Crystal	Space group	Method	Heat of formation [eV per atom]	measured
Si(SO4)2	P-3, #147	r2SCAN+D4	-1.71	-
scandium monogermanide	Cmcm, #63	r2SCAN meta-GGA	-0.90	-
ZrNbSnSb	P21, #4	r2SCAN meta-GGA	-0.43	-
Na17CaDy7Cl40	P1, #1	r2SCAN+rVV10	-2.39	-
LuNiGaGe2	Cmmm, #65	r2SCAN meta-GGA	-0.54	-
ThCo2Ge2	I4/mmm	r2SCAN meta-GGA	-0.57	-
Tl2U2O7	Imma, #74	r2SCAN meta-GGA	-2.67	-
defect chalcopyrite zinc aluminum selenide	-	vdW-DF-cx	-0.81	-
BaAuBi	P4/nmm, #129	r2SCAN+rVV10	-0.76	-
Sr2MnFeO6	P63/mmc, #194	r2SCAN+U	-2.38	-
BaLaAu2Ge2	P-3m1	DFT (PBE)	-0.78	-
Os2AuAl3	P4/mmm	r2SCAN meta-GGA	-0.48	-
xenotime erbium phosphate	-	r2SCAN meta-GGA	-3.34	formation enthalpy -1985 kJ/mol (powder, 298 K, oxide-melt drop solution calorimetry)
CaCu5Sb	P21/m	r2SCAN meta-GGA	-0.24	-
Zr2Tl2C	P-3m1	r2SCAN meta-GGA	-0.51	-
Ir2Ga2B	Immm	r2SCAN meta-GGA	-0.32	-